Calculated properties

| formula | space group | system | theory | remark | result | expt. |
|---|---|---|---|---|---|---|
| ordered GaTe₀.₅Se₀.₅ | P3m1 | isolated sheet, 2 layers | PBE+D3 | - | calculated minimum direct band gap 0.962 eV | GaTe0.5Se0.5 (alloy, monoclinic, C2/m): band gap 1.8 eV (nanostructure, photoluminescence) |
| MoTi | Pm3̄m | - | TPSS | - | average DOS within approximately ±0.4 eV of the Fermi level 1.518 states/eV per atom | - |
| Al₃NiPtTi | Amm2 | (010) surface plane, 7.8 Å film | DFT-PBE | - | WF 4.14 eV | - |
| Sn₃CaSe₂S₂ | P4/mmm | - | MACE-MPA-0+D3(BJ) (machine-learned potential) | - | G_Hill 20.89 GPa; E_Hill 55.68 GPa; maximum phonon frequency at Γ (simulation cell) 193.5 cm-1 | - |
| alpha′-Ag3In | Pm-3m | (111) surface, 4.9 Å film | DFT-PBE | - | E_surf 0.56 J/m^2 | - |
| ordered ZrSi₀.₅Ge₀.₅O₄ | Pmmm | - | DFT (r2SCAN) | - | calculated bandgap energy 1.94 eV | - |
| Sb4STe5 | P1 | neutral Sb-on-Te antisite (site 2 of 5), 30-atom cell | PBE+D3(BJ) | - | average displacement of first-nearest-neighbor atoms away from the defect site -0.075 Å; greatest distance moved by any host atom 0.189 Å | - |
| gamma-MoC | - | - | DFT-PBE | - | heat of formation -0.19 eV per atom | formation enthalpy -8.4 kJ/mol (simple hexagonal, 298 K) |
| ordered GaAs₀.₆Sb₀.₄ | Cm | (010) surface plane, 4.2 Å film | DFT-PBE | - | nearest-neighbor distance averaged over all atoms 2.489 Å; slab thickness between the outermost nuclei 3.090 Å; shortest interatomic contact 2.441 Å | - |
| WZ GaAs | - | (101̄0) surface plane, 6.9 Å film | PBE+D3(BJ) | doubtful: it includes the strain energy of another functional's geometry | E_surf 0.69 J/m^2 | GaAs (zinc-blende, F-43m): surface energy 0.86 J/m² ((110) face) |
| ordered Cd₀.₅Zn₀.₅S | P4̄m2 | Au_Cd, 1 in 8 | DFT (r2SCAN) | doubtful | average distance from the dopant site to its 4 nearest neighbors 2.476 Å | - |
| Ag2AlInTe4 | C2 | - | DFT-PBE | - | CBM effective mass 0.06 m₀ | - |
| PbSn4Se5 | I4/mmm | (100) surface, 6.3 Å film | DFT-PBEsol | - | WF 4.24 eV | - |
| Al₂CuAg | Imm2 | (100) surface plane, 4.4 Å film | DFT-PBE | - | average DOS within approximately ±0.2 eV of the Fermi level 0.508 states/eV per atom | - |
| InBiI₂Br₄ | P1 | isolated sheet, 2 layers | rVV10 | - | E_vac − E_VBM 6.72 eV | - |
| Sn | P6₃/mmc | (0001) surface plane, 3.8 Å film, hydrogen-capped | DFT-PBEsol | - | electron affinity (EA) 4.26 eV | - |
| alpha-HgS | - | (101̄0) surface plane, 4.8 Å film | DFT-PBEsol | - | nearest-neighbor distance averaged over all atoms 2.485 Å; shortest interatomic contact 2.485 Å | - |
| RuCePO | P4/nmm | - | MACE-MPA-0 (machine-learned potential) | - | cell volume per atom 16.1 Å³/atom | - |
| ordered AlP₀.₄As₀.₆ | Cm | (010) surface plane, 5.9 Å film | DFT-PBE | - | electron affinity (EA) 5.06 eV | - |
| H2P2ZrO6 | P-3m1 | sheet, 1 layer | HSE06@PBE | - | electron affinity (EA) 1.47 eV | - |
| ordered Sn₀.₅Si₂Ge₁.₅C | Cm | - | r2SCAN+D3(BJ)-ATM | - | average DOS within approximately ±0.4 eV of the Fermi level 0.046 states/eV per atom | - |
| CdSiCl₆ | R3 | - | rev-vdW-DF2 | - | heat of formation -1.18 eV per atom | - |
| Sr2LaTaAs4 | C2/m | (100) surface, 7.1 Å film | revPBE | - | WF 1.88 eV | - |
| ordered GaSe₀.₇₅S₀.₂₅ | P3m1 | Sb_Se (site 2 of 3), 1 in 12 | PBE+D3(BJ) | - | calculated largest energy gap near the Fermi level 0.569 eV; calculated highest occupied to lowest unoccupied eigenvalue gap 0.000 eV | - |